First-principles data

* low cristobalite (silica): HSE06@PBE calculated band gap 7.5 eV; vs measured: SiO2 (P3221): optical gap = 8.5 eV (the onset of absorption, not the exciton's peak, at 80 K, by optical absorption, on a single crystal)